monoclinic SbGa4PAs4 (space group Cm) by PBE (remark: doubtful: the gap is so narrow that the bands may be inverted) → mean electron effective mass 0.23 electron masses
trigonal TiSnS2Se2 (space group P3m1), ε_biax = -3% in the (0001) plane by MACE-MPA-0+D3(BJ) (machine-learned potential) → energy relative to the unstrained cell 20.32 meV/atom, mean in-plane stress, positive in tension -5.146 GPa
TaMoO4 (space group I41md) by PBEsol → volume 11.3 Å³ per atom
hexagonal Ta3Ni3Ge2Si (space group P-6) by MACE-MPA-0 (machine-learned potential) → volume 14.0 Å³ per atom
hexagonal KI (space group P6_3/mmc) by MACE-MPA-0 (machine-learned potential) → lowest optical phonon at the zone centre (negative if imaginary) 42.28 cm⁻¹
rhombohedral Li7Au2N3 (space group R-3m) by PBE+D3 → formation energy -0.37 eV per atom
ScIn2GaO6 (space group R3), -1% biaxial strain in the (0001) plane by r²SCAN → calculated smallest direct gap 3.028 eV
monoclinic Li6S2HI (space group C2), ε_biax = +3% in the (001) plane by PBEsol+D3 → hole mass (harmonic mean over directions) 1.143 m_e, energy relative to the unstrained cell 5.227 meV/atom, mean in-plane stress, positive in tension 1.556 GPa
B1 KF by SCAN → Poisson's ratio (Hill average) 0.284, longitudinal speed of sound in a polycrystal 4.928 km/s, transverse speed of sound in a polycrystal 2.707 km/s, elastic Debye temperature 339.2 K [lab value: Poisson's ratio = 0.274 (298 K), longitudinal speed of sound = 4.64 km/s (298 K), transverse speed of sound = 2.587 km/s (298 K), Debye temperature = 336 K (measured at about half the Debye temperature)]
InBi (space group P4/nmm) by PBE+D3(BJ) → volume 29.4 Å³ per atom [lab value: volume = 29.88 Å³/atom (diffraction)]
monoclinic AlTaO4 (space group C2/c), ε_biax = +1.5% in the (001) plane by PBEsol (remark: doubtful) → hole mass (harmonic mean over directions) 0.976 m_e
tetragonal Ba2SbNbO6 (space group P4/mmm) by MACE-MPA-0 (machine-learned potential) → shear modulus (Hill average) 55.33 GPa, Young's modulus (Hill average) 141.2 GPa, elastic constant C11 215.6 GPa, elastic constant C12 61.21 GPa, elastic constant C13 56.97 GPa, elastic constant C33 170.6 GPa
tetragonal AuInTe2 (space group I4/mcm) by PBE → density of states within about 0.4 eV of the Fermi level 0.578 states/eV per atom
CSi5 (space group I-4m2) by PBEsol → bulk modulus 114 GPa
rhombohedral SrFe2TiO6 (space group R3) by rigid-ion Morse (force field) (remark: without LO-TO splitting) → highest zone-center phonon frequency 810 cm⁻¹
orthorhombic ZrSnS4 (space group Cmmm) by PBEsol → volume 22.8 Å³ per atom